Calculated properties

With DFT (r2SCAN), we obtain for Al3 Ta1 Ti2 in Cmmm, #65 (ε_[100] = -1.2%, uniaxial) a longest Ta–X distance (X = first-shell neighbor) of 2.867 angstrom and a mean lateral strain ε$_{lat}$ of 0.439 %.
Calculations on O8 P2 Sr1 Zr1 in P-3m1, #164 with hybrid DFT (HSE06) yield a calculated smallest direct gap of 5.634 eV and a hole effective mass (harmonic mean over directions) of 2.130 m_0.
Calculations on CaLaAgSe3 in P21/m with WC yield a calculated bandgap energy of 0.8 eV.
Calculations on Re3Pt12Co in P4/mmm with hybrid DFT (HSE06) (remark: doubtful) yield a mean atomic volume of 15 Å^3/atom.
Calculations on As3 Ga4 In3 P4 in R3m, #160 with r2SCAN-L yield a calculated bandgap energy of 0.4 eV.
Calculations on Ba2 Ge1 O6 Zr1 in P4/mmm, #123 with MS1 yield a lowest photon energy hν with α ≥ 10 μm⁻¹ of 4.419 eV, a spectral reflectance at 589 nm of 14.14 %, a n at 589 nm of 2.205, a k at 589 nm of 0.000, a n at 193 nm of 2.036 and a k at 193 nm of 0.898.
Experimentally, C24H56BiI9N4 (P-1) has a volume of 12.49 Å³/atom (290 K, diffraction). Calculations on C$_{24}$H$_{56}$BiI$_9$N$_4$ in P-1, #2 with DFT-PBEsol (remark: doubtful: the cell isn't fully relaxed) yield a mean atomic volume of 12 Å^3/atom.
Calculations on Ir2 Mo3 Ni1 Si3 in P3m1, #156 with PET-OMat-S (machine-learned potential) yield a formation energy of 0.0 eV atom⁻¹.
With DFT-PBEsol, we obtain for Cr5 Rb1 S8 in C2/m, #12 ((001) biaxial strain, ε$_∥$ = +1.5%, ε$_⊥$ = 0) a magnetic moment of 1.1 μB/atom.
With PBEsol+D3, we obtain for AuS2Cl in C2221 a hole effective mass (harmonic mean over directions) of 1.593 m_0.
With hybrid DFT (HSE06), we obtain for TaRuCoGa in F-43m (+1% biaxial strain in the (111) plane) a magnetic moment of 0.2 μB/atom.
Calculations on Al2 Ir1 Mn2 Pt1 Rh2 in P-4m2, #115 (ordering with P-4m2 symmetry, 100% of pairs unlike) with DFT (r2SCAN) yield an electronic DOS in a window of about ±0.4 eV centered on the Fermi energy of 0.237 states/eV per atom, a spin polarisation of the electronic states near the Fermi level of 54.79 % and a maximum local spin moment of 3.917 Bohr magnetons.